Hg2Zn4Se5Te (P3m1), thallium-on-mercury substitution (next to 4 Se), doped with 16.7% thallium by DFT-PBEsol (remark: doubtful: the moment doesn't fit the electron count, so bands are partly filled on this k-mesh) → total spin magnetic moment of the cell 0.787 μB, maximum site-projected spin moment 0.134 μB
NbRu3Al2 (P-3m1) by DFT-PBE → E_f -0.64 eV per atom
Pd2Si (P31m), neutral H interstitial, 27-atom cell by DFT-r2SCAN → density of states within about 0.4 eV of the Fermi energy 0.143 states/eV per atom
In2GaN3 (Cmc21), (100) face, film 15.6 angstroms in thickness by DFT-PBE → electron affinity 4.75 eV
Ba2HfO4 (I4/mmm), neutral copper in an interstitial position, periodic cell with 35 atoms by revPBE → total spin magnetic moment of the cell 1 μB, maximum site-projected spin moment 0.333 μB
MgSnN2 (P-6m2), oxygen-on-nitrogen substitution (next to 3 Mg and 2 Sn), 1 out of 16 by DFT-PBEsol → a 3.700 Å, cell length c 4.404 Å, ⟨dNN⟩ (dopant site, 5-fold coordination) 2.209 Å, volume change per atom 1.016 %
PtHgPb4 (I422), (100) surface, 7.6 Å film by DFT-r2SCAN → workfunction 3.87 eV
Al2Ga4Se3S3 (Cm) by DFT (LDA) (remark: doubtful) → CBM effective mass 0.39 mₑ
TaWMoP3 (P3m1), titanium-on-tantalum substitution, 1 out of 4 by DFT-r2SCAN → a 3.252 Å, cell length c 9.710 Å, ⟨dNN⟩ (dopant site, 6-fold coordination) 2.508 Å, volume change per atom -0.347 %
ScInSi2O7 (C2), neutral Si vacancy, 33-atom cell by DFT-PBE → total spin magnetic moment of the cell 4 μB, maximum site-projected spin moment 0.719 μB
zinc-blende CdSe (F-43m), (110) face, film 10.8 angstroms in thickness by HSE06@PBE → electron affinity 4.19 eV; vs experiment: CdSe (P63mc): electron affinity 4.87 eV (photoemission ionisation energy minus band gap)
MgSe2O5 (Pbcn), neutral vacancy on the oxygen sublattice (site 2 of 3), pure-element reservoirs, 32-atom supercell by DFT-PBEsol → ΔEf 2.67 eV
Ga6P2NAs3 (P31m) by DFT-r2SCAN (remark: doubtful: the gap is so narrow that the bands may be inverted) → harmonic mean of the directional hole effective masses 0.175 mₑ
Nb2WVO8 (Cmm2), (010) face, film 6.8 angstroms in thickness by revPBE (remark: not the ground state) → density of states within about 0.2 eV of the Fermi energy 0.426 states/eV per atom, near-EF spin polarization -33.14 %, maximum site-projected spin moment 1.799 μB
CaHfSi2 (Amm2), (010) face, film 4.0 angstroms in thickness by MACE-MPA-0 (machine-learned potential) → surface energy σ 1.30 J m⁻²
C11b Cr2Al, silicon-on-aluminum substitution, 1 out of 9 by DFT (LDA) (remark: doubtful: it includes the strain energy of another functional's geometry) → ΔE_sub -0.47 eV
TiMoN2 (C2/m), neutral vacancy on the molybdenum sublattice (site 3 of 3), periodic cell with 32 atoms by DFT-r2SCAN → density of states within about 0.4 eV of the Fermi energy 0.408 states/eV per atom
In6Te3Se2S (Cm) by PBE+D3(BJ) → mean bond length at the Se site for 3-fold coordination 2.727 Å, mean bond length at the Te site for 3-fold coordination 2.884 Å
RuCoNi2Ge4 (Pm), neutral vacancy on the cobalt sublattice (site 2 of 2), periodic cell with 32 atoms by DFT-r2SCAN → density of states within about 0.4 eV of the Fermi energy 0.335 states/eV per atom, near-EF spin polarization -8.67 %, total spin magnetic moment of the cell 1.179 μB, maximum site-projected spin moment 0.885 μB
NbMoSe4 (Cm) by DFT-PBE (remark: doubtful: it includes the strain energy of another functional's geometry) → E_f -0.73 eV per atom
CrBr3 (R-3), two-dimensional structure, 1L by LDA (VWN) → net magnetic moment μ 0.75 μB per atom
ordered Ge0.5Si2.5N4 (I-4), neutral vacancy on the nitrogen sublattice (next to 3 Si), pure-element reservoirs, 28-atom supercell by DFT-PBEsol (remark: doubtful) → ΔEf 5.27 eV
MnNiSeTe (P3m1), (11-20) surface, 7.8 Å film by DFT-PBE (remark: doubtful) → net magnetic moment μ 0.78 μB per atom
antiperovskite Sc3InC (Pm-3m) by DFT (LDA) (remark: doubtful: the average over energy may be far from the value at the Fermi level itself, and can even change the other way) → density of states within about 0.4 eV of the Fermi energy 0.338 states/eV per atom
NbWS4 (P-6m2), neutral niobium antisite on the tungsten site, pure-element reservoirs, 24-atom supercell by r2SCAN+D3(BJ) (remark: doubtful: it includes the strain energy of another functional's geometry) → ΔEf -0.87 eV
ScZnInO4 (R3m) by DFT-PBEsol → harmonic mean of the directional hole effective masses 1.901 mₑ, modulus of rigidity (Hill average) 53.65 GPa, E_Hill 144.4 GPa, stiffness matrix element C11 249.3 GPa, stiffness matrix element C12 155.4 GPa
ordered Sn0.5Ge0.5Se (Pmc21), two-dimensional structure, N = 3 layers by HSE06@PBE → calculated electronic band gap 0.97 eV
PdNiZn2 (Pmmm), (110) face, film 8.6 angstroms in thickness by DFT-PBE → workfunction 4.68 eV
Ge3Si3N8 (R3), Bi substituting for Si, 1 in 6 by DFT-PBE → total spin magnetic moment of the cell 0.922 μB, maximum site-projected spin moment 0.114 μB
BaSbCl (Cc) by vdW-DF-C09 (remark: doubtful: it relaxed to a cell whose proportions differ from the given one's by over 8%) → V/N 35.6 Å3/atom
MoSeTe (P-6m2), bromine-on-selenium substitution, 1 out of 8 by PBE+D3(BJ) → ΔE_sub 0.97 eV
In3P2As (Imm2) by MS2 → CBM effective mass 0.04 mₑ